DFT results

At the r2SCAN+rVV10 level, YTaO4 (space group I-4m2) shows a calculated E_g (direct) of 3.552 eV. Experimentally, YTaO4 (C2/c) has a band gap of 5.0 eV (transmittance).